First-principles data

According to PET-OMAD-S (machine-learned potential), ScHfSnN (P-3m1) has a lowest optical phonon frequency at Γ (imaginary shown as negative) of 59.04 cm-1.
According to PET-OMAD-S+D3(BJ) (machine-learned potential), CsKLi2Te2 (P-3m1, #164) has a ΔHf of -1.05 eV per atom.
According to GGA-PBEsol, In3GaAs4 (P-4m2, #115) (+1.5% biaxial strain parallel to (110)) has a volume of 27.1 Å³ per atom.
At the HSE06 hybrid DFT level, Zr3MoAu2 (P4/mmm, #123) (remark: doubtful: it includes the strain energy of another functional's geometry) shows a ΔHf of -0.37 eV per atom.
According to r2SCAN+SOC, Zr2Co (I4/mmm, #139) (lattice fixed to that of Ti2Co) has a calculated band gap of 0.00 eV. When unstrained Zr2Co (I4/mcm) is measured, the band gap is 0 eV (a metal, no gap).
At the HSE06 hybrid DFT level, LaFeGa5 (P4/mmm, #123) (lattice fixed to that of ScFeGa5) shows a calculated band gap of 0.00 eV.
At the HSE06 hybrid DFT level, cupric oxide (P42/mmc, #131) (lattice fixed to that of AgO) (remark: without LO-TO splitting) shows a highest optical phonon frequency at Γ of 302 cm-1. Measurements on unstrained CuO (monoclinic (tenorite), C2/c) find a highest zone-centre phonon of 625 cm⁻¹ (powder, 300 K, Raman spectroscopy).
According to HSE06 hybrid DFT, monoclinic dicopper tin trisulfide has a calculated smallest direct gap of 0.542 eV.